| Formula | Space group | Case | Functional | Remark | Result | observed |
|---|---|---|---|---|---|---|
| RbMgCuSe2 | Cmme | - | r²SCAN+SOC | - | formation energy -1.1 eV atom⁻¹ | - |
| PtAg3 | Pm-3m, #221 | under 2 GPa | OFR2 | - | cell volume per atom 16 Å^3/atom | - |
| CaMg2NBi | P4/mmm | - | PBEsol | - | elastic Debye temperature θ_D 388.7 K | - |
| CaCu2In | P4/mmm, #123 | - | MS2 | - | electronic density of states near the Fermi level (within about 0.2 eV) 0.392 states/eV per atom; average v_F 7.737 10⁵ m/s | - |
| Rh2PtNiAl4 | R-3m, #166 | - | MACE-MPA-0 (machine-learned potential) | without LO-TO splitting | highest Γ-point phonon frequency 313 1/cm | - |
| PtRhCu2 | Cmmm, #65 | - | optB86b-vdW | doubtful: it includes the strain energy of another functional's geometry | formation energy 0.0 eV atom⁻¹ | - |
| Na2LaScSeS3 | Pm, #6 | ε_biax = +2% in the (010) plane | HSE06 | - | computed VBM–CBM gap 2.8 eV | - |
| GaAl3P2Sb2 | R3m | +3.6% shear strain between [11-20] and [1-100] | r2SCAN | - | total energy per atom referenced to zero strain 4.188 meV per atom; shear stress σ_s 1.488 GPa | - |
| Sc6BiAs2Se3 | C2/m, #12 | - | BEEF-vdW | - | cell volume per atom 22 Å^3/atom | - |
| TaAg2Cu3 | P4mm | at 4 GPa | r2SCAN | - | cell volume per atom 14 Å^3/atom | - |
| PbCd2Te3 | Imm2, #44 | - | r2SCAN | - | D_calc 5.756 g cm⁻³; average distance from each atom to its closest neighbor 2.885 Å; a-axis length 4.685 Å; lattice parameter b 14.74 Å; length of lattice vector c 6.808 Å; mean radius of the first coordination shell around the tellurium site 2.900 Å | - |
| Zn2Sb2O7 | C2/c, #15 | at the lattice parameters of Zn2V2O7 | DD-RSH-CAM+SOC | - | computed minimum direct energy gap 4.400 eV | - |
| ZrNbGa4 | F-43m, #216 | - | PET-MAD-S 1.6 (machine-learned potential) | - | ν (Hill average) 0.267; v_L (polycrystal) 5.298 km/s; v_t (polycrystal) 2.989 km/s; elastic Debye temperature θ_D 392.5 K | - |
| FeCo2Pd | P4mm | - | PBEsol | - | c12 85.18 GPa; c13 182.6 GPa; c33 289.2 GPa; c44 123.8 GPa; max. atomic spin moment m_s 2.769 Bohr magnetons; ν (Hill average) 0.311 | - |
| KAgTiF6 | P312, #149 | - | BLYP | - | formation energy -3.1 eV atom⁻¹ | - |
| AuIn4AlTe8 | P-42m, #111 | - | mBEEF | - | average electron effective mass 0.12 m_0 | - |
| In5GaN2P2As2 | P1, #1 | - | PBEsol | - | electronic density of states near the Fermi level (within about 0.4 eV) 0.071 states/eV per atom; Voigt–Reuss–Hill shear modulus 34.23 GPa; E_VRH 89.61 GPa; highest Γ-point phonon frequency of the simulation cell 502.2 1/cm; energy of mixing ΔE_mix (reference states: Ga3NPAs and In3NPAs, both in space group Cm) 28.20 meV per atom; ν (Hill average) 0.309 | - |
| BaSrCa2Sb2O | I4mm, #107 | (001) biaxial strain, ε_∥ = -3.6%, ε_⊥ = 0 | PBEsol | - | minimum optical phonon frequency ω_min at the Γ point (imaginary modes negative) 64.90 1/cm | - |
| Li2O | P4_2/mnm, #136 | (110) biaxial strain, ε_∥ = -3.6%, ε_⊥ = 0 | r²SCAN+D3(BJ)-ATM | - | total energy per atom referenced to zero strain 18.20 meV per atom; average in-plane normal stress (+ tensile, − compressive) -9.626 GPa | - |
| TaWGe2Si2 | C2/m, #12 | - | r2SCAN | - | ρ(300 K) 16 micro-ohm cm | - |
| Al5N2AsSb2 | R3m, #160 | - | optB88-vdW | - | electronic density of states near the Fermi level (within about 0.2 eV) 0.241 states/eV per atom | - |
| WPtCuZn | F-43m, #216 | - | PET-OMAD-S (machine-learned potential) | - | formation energy 0.1 eV atom⁻¹ | - |
| AlCu3 | R-3m, #166 | - | EAM (force field) | - | cell volume per atom 13 Å^3/atom | - |
| HgZn3Se4 | P3m1 | - | LDA | - | formation energy -0.5 eV atom⁻¹ | - |
| TaTiGe | P-62m, #189 | at the lattice parameters of ZrTiGe | HSE06 | doubtful: the average over energy may be far from the value at the Fermi level itself, and can even change the other way | electronic density of states near the Fermi level (within about 0.2 eV) 0.481 states/eV per atom | - |
| BaWF6 | Fm-3m | - | rSCAN | - | cell volume per atom 24 Å^3/atom | - |
| ScWB2 | Amm2 | - | PBEsol | - | electronic density of states near the Fermi level (within about 0.2 eV) 0.344 states/eV per atom; average v_F 4.768 10⁵ m/s; Voigt–Reuss–Hill shear modulus 182.7 GPa; E_VRH 431.9 GPa; Drude plasma energy ħω_p averaged over directions 4.636 eV; (ρλ)_avg over directions 12.55 10⁻¹⁶ Ω m² | - |
| WRu3 | P6_3/mmc, #194 | - | PBEsol | - | ρ(300 K) 23 micro-ohm cm | - |
| SrRuIrSi2 | I-4m2, #119 | - | AM05 | - | formation energy -0.8 eV atom⁻¹ | - |
| LaZnAl2Si | Fmm2 | - | HSE06 | - | computed VBM–CBM gap 0.0 eV | - |
| BiGaO3 | Cm | at 12 GPa | r2SCAN | doubtful: the cell may not be fully relaxed | a-axis length 5.134 Å; lattice parameter b 5.134 Å; average distance from each atom to its closest neighbor 1.942 Å; largest O–ligand distance in the first coordination shell 1.910 Å | - |
| orthorhombic BaSi2 | Pnma | -3% uniaxial strain along [010] | PBEsol | - | cell volume per atom 27 Å^3/atom | unstrained BaSi2 (Pnma): volume = 29.03 Å³/atom (diffraction) |